silicon diselenide (I-42d, tetragonal); HSE06+D3(BJ); V/N: 24.1 Å3/atom [lab value: SiSe2 (Ibam): volume 28.25 Å³/atom (diffraction)]
NiUBa2O6 (Fm-3m, cubic); AK13; maximum site-projected spin moment: 1.599 μ_B